Simulation summary

According to PET-OMATPES (a learned potential that was trained on r²SCAN), at its own relaxed structure and not DFT's, rock-salt LaN (Fm-3m) has a cell volume per atom of 19 A^3/atom. In the lab, it shows a volume of 18.62 Å³/atom (diffraction).
At the B3LYP level, KEuSiS₄ (#4) shows a cell volume per atom of 28 A^3/atom. Experiment gives it a volume of 24.64 Å³/atom (170 K, diffraction).